Simulation summary

BiCm3O3 (No. 12) was studied in r²SCAN shifted to the HSE06 gap, where its refractive index at 589 nm (nearly perpendicular to the ac plane) equals 3.33, its refractive index at 589 nm (at 14° from a) equals 3.42 and its refractive index at 589 nm (at 42° from c) equals 4.29.

Rb3Sr2PtO6 (C2/m) was studied in r²SCAN shifted to the HSE06 gap, where its refractive index at 589 nm (at 51° from a) equals 0.95, its refractive index at 589 nm (along b) equals 1.79 and its refractive index at 589 nm (at 33° from c) equals 1.93.

Within r²SCAN shifted to the HSE06 gap, NaCuThS3 (Cmcm) is found to have a refractive index at 589 nm (along a) of 2.60, a refractive index at 589 nm (along b) of 2.36 and a refractive index at 589 nm (along c) of 2.61.

Mn2O5Sr2 (No. 65) was studied in r²SCAN+U shifted to the HSE06 gap, where its refractive index at 589 nm (along a) equals 2.34, its refractive index at 589 nm (along b) equals 2.48 and its refractive index at 589 nm (along c) equals 2.24.

Within r²SCAN shifted to the HSE06 gap, O10PbS3 (No. 60) is found to have a refractive index at 589 nm (along a) of 1.72, a refractive index at 589 nm (along b) of 1.72 and a refractive index at 589 nm (along c) of 1.73.

Within r²SCAN+rVV10 shifted to the HSE06 gap, S4SeTe2Y4 (No. 12) is found to have a refractive index at 589 nm (along b) of 2.74, a refractive index at 589 nm (at 52° from a) of 2.80 and a refractive index at 589 nm (at 37° from c) of 3.13.

Within r²SCAN+rVV10 shifted to the HSE06 gap, C12H19N3O4 (Pc) is found to have a refractive index at 589 nm (at 47° from a) of 1.56, a refractive index at 589 nm (along b) of 2.11 and a refractive index at 589 nm (at 38° from c) of 2.12.

F6Mn3S2Si (No. 5) was studied in r²SCAN+U shifted to the HSE06 gap, where its refractive index at 589 nm (at 15° from a) equals 1.85, its refractive index at 589 nm (at 11° from b) equals 1.87 and its refractive index at 589 nm (nearly perpendicular to the ab plane) equals 1.96.

C20H17NO (P-1) was studied in r²SCAN+rVV10 shifted to the HSE06 gap, where its refractive index at 589 nm (at 36° from a) equals 1.67, its refractive index at 589 nm (at 29° from b) equals 1.94 and its refractive index at 589 nm (at 16° from c) equals 2.01.

BaCu2SSe3Si (No. 1) was studied in r²SCAN+rVV10 shifted to the HSE06 gap, where its refractive index at 589 nm (nearly perpendicular to the ab plane) equals 2.46, its refractive index at 589 nm (at 30° from a) equals 2.74 and its refractive index at 589 nm (at 60° from a) equals 2.79.

LaMgCrSnO6 (Pc) was studied in r²SCAN+U shifted to the HSE06 gap, where its refractive index at 589 nm (perpendicular to the ab plane) equals 2.05, its refractive index at 589 nm (along b) equals 2.06 and its refractive index at 589 nm (along a) equals 2.07.

As2Ni2O8Ra (No. 148) was studied in r²SCAN+U shifted to the HSE06 gap, where its refractive index at 589 nm (across c) equals 1.86 and its refractive index at 589 nm (along c) equals 1.84.

Within r²SCAN+U+rVV10 shifted to the HSE06 gap, Cl2Cs2I4Mo (No. 2) is found to have a refractive index at 589 nm (at 49° from a) of 1.34, a refractive index at 589 nm (at 35° from c) of 2.14 and a refractive index at 589 nm (at 31° from b) of 2.21.

alpha-P2Zn3 (No. 137) was studied in r²SCAN shifted to the HSE06 gap, where its refractive index at 589 nm (across c) equals 3.83 and its refractive index at 589 nm (along c) equals 3.85. In the lab, it shows a refractive index of 3.3 (near-infrared optical measurement).

Ca6OSi2 (No. 14) was studied in r²SCAN shifted to the HSE06 gap, where its refractive index at 589 nm (along b) equals 3.67, its refractive index at 589 nm (at 53° from a) equals 3.78 and its refractive index at 589 nm (at 18° from c) equals 3.77.

CsH2ClF8 (P-1) was studied in r²SCAN shifted to the HSE06 gap, where its refractive index at 589 nm (at 33° from a) equals 1.64, its refractive index at 589 nm (at 15° from c) equals 1.67 and its refractive index at 589 nm (at 38° from b) equals 1.71.

Within r²SCAN+rVV10 shifted to the HSE06 gap, C9H7FeO4 (P-1) is found to have a refractive index at 589 nm (at 34° from a) of 1.88, a refractive index at 589 nm (at 13° from b) of 1.91 and a refractive index at 589 nm (at 38° from c) of 2.04.

Ag3Br8CdNa3 (No. 166) was studied in r²SCAN+rVV10 shifted to the HSE06 gap, where its refractive index at 589 nm (across c) equals 1.96 and its refractive index at 589 nm (along c) equals 1.94.

Pm2Rb3Te6Tm (No. 12) was studied in r²SCAN+rVV10 shifted to the HSE06 gap, where its refractive index at 589 nm (perpendicular to the ab plane) equals 2.58, its refractive index at 589 nm (along b) equals 2.88 and its refractive index at 589 nm (along a) equals 2.88.

MgV6O5F19 (P1) was studied in r²SCAN+U+rVV10 shifted to the HSE06 gap, where its refractive index at 589 nm (nearly perpendicular to the ab plane) equals 1.84, its refractive index at 589 nm (at 18° from a) equals 1.85 and its refractive index at 589 nm (at 16° from b) equals 2.03.

C9H12N4O3 (No. 2) was studied in r²SCAN+rVV10 shifted to the HSE06 gap, where its refractive index at 589 nm (at 36° from a) equals 1.59, its refractive index at 589 nm (at 39° from c) equals 1.72 and its refractive index at 589 nm (at 40° from b) equals 1.81.

FHfN (No. 59) was studied in r²SCAN+rVV10 shifted to the HSE06 gap, where its refractive index at 589 nm (along a) equals 2.34, its refractive index at 589 nm (along b) equals 2.56 and its refractive index at 589 nm (along c) equals 2.01.

Within r²SCAN shifted to the HSE06 gap, O3W (No. 6) is found to have a refractive index at 589 nm (at 50° from c) of 2.17, a refractive index at 589 nm (at 40° from a) of 2.27 and a refractive index at 589 nm (along b) of 2.31. Measurements on O3W (P21/c) find a refractive index of 2.5 (single crystal, 298 K, mean of principal indices, modified Chaulnes method).

Within r²SCAN+U shifted to the HSE06 gap, Cs2NaV3F12 (R-3) is found to have a refractive index at 589 nm (across c) of 1.52 and a refractive index at 589 nm (along c) of 1.55.

Within r²SCAN+rVV10 shifted to the HSE06 gap, AgBr4CaCs (No. 11) is found to have a refractive index at 589 nm (along b) of 1.82, a refractive index at 589 nm (at 37° from c) of 1.85 and a refractive index at 589 nm (at 43° from a) of 1.87.

Cl7Fe2Na2 (No. 4) was studied in r²SCAN+U+rVV10 shifted to the HSE06 gap, where its refractive index at 589 nm (at 38° from a) equals 1.77, its refractive index at 589 nm (along b) equals 1.78 and its refractive index at 589 nm (at 32° from c) equals 1.81.

Within r²SCAN+U shifted to the HSE06 gap, CaTiMo(PO4)3 (R3c) is found to have a refractive index at 589 nm (across c) of 1.79 and a refractive index at 589 nm (along c) of 1.26.

Within r²SCAN+rVV10 shifted to the HSE06 gap, Au2In2SSe3 (No. 5) is found to have a refractive index at 589 nm (at 8° from a) of 3.09, a refractive index at 589 nm (along b) of 3.13 and a refractive index at 589 nm (nearly perpendicular to the ab plane) of 3.33.

Within r²SCAN+rVV10 shifted to the HSE06 gap, Ca4H2O5 (No. 164) is found to have a refractive index at 589 nm (across c) of 1.77 and a refractive index at 589 nm (along c) of 1.76.

Within r²SCAN shifted to the HSE06 gap, Ba7Ag(BO3)6 (P-1) is found to have a refractive index at 589 nm (at 29° from c) of 1.47, a refractive index at 589 nm (at 16° from a) of 1.97 and a refractive index at 589 nm (nearly perpendicular to the ac plane) of 2.43.

C17H10F4N2 (No. 2) was studied in r²SCAN+rVV10 shifted to the HSE06 gap, where its refractive index at 589 nm (at 41° from c) equals 1.54, its refractive index at 589 nm (at 34° from b) equals 2.01 and its refractive index at 589 nm (at 49° from c) equals 2.57.

Within r²SCAN+U+rVV10 shifted to the HSE06 gap, Br6K2MnPb (No. 148) is found to have a refractive index at 589 nm (across c) of 2.02 and a refractive index at 589 nm (along c) of 1.97.